Calculated properties

crystal	symmetry	case	theory	remark	highest optical phonon frequency at Γ [cm⁻¹]	lab value
BeMg3Se2Te2	Pmm2	-	DFT (PBEsol)	without LO-TO splitting	453	-
Ta2MoSi	P42/mmc	-	PET-OMAD-S (machine-learned potential)	without LO-TO splitting	310	-
PdNiF6	R-3	+2.25% shear strain between [0001] and [11-20]	DFT (PBEsol)	without LO-TO splitting	564	-
HfSi$_5$Mo$_2$Ru$_4$	I4/mmm	-	PET-OMAD-S (machine-learned potential)	without LO-TO splitting	392	-
Co$_3$Ag$_2$Ru$_3$	P3m1	-	PET-OMat-S (machine-learned potential)	not the ground state; without LO-TO splitting	268	-
gamma-silicon nitride	-	sheared by +5.4% between the [001] and [110] axes	r2SCAN+D3(BJ)	without LO-TO splitting	1005	unstrained Si3N4 (P63/m): highest zone-centre phonon 1047 cm⁻¹ (Raman)
dimanganese phosphide	I4/mcm	sheared by +2.4% between the [001] and [110] axes	PET-OMAD-S (machine-learned potential)	without LO-TO splitting	550	-
ordered Ba$_{0.25}$Sr$_{0.75}$O	Pm-3m	(001) in-plane biaxial strain of +2%	SevenNet-0 (machine-learned potential)	without LO-TO splitting	292	-
FrK$_3$Br$_4$	Cmmm	-	r2SCAN meta-GGA	without LO-TO splitting	132	-
bixbyite In2O3	Ia-3	-1.5% biaxial strain in the (111) plane	r2SCAN meta-GGA	without LO-TO splitting	640	In2O3 (Ia-3): highest zone-centre phonon 636 cm⁻¹ (at 10 K, by Raman spectroscopy, on a single crystal)
ZrCoNiZn	F-43m	-	r2SCAN meta-GGA	without LO-TO splitting	235	-
Hf$_2$TaSn	Cmcm	-	HSE06 hybrid DFT	without LO-TO splitting	200	-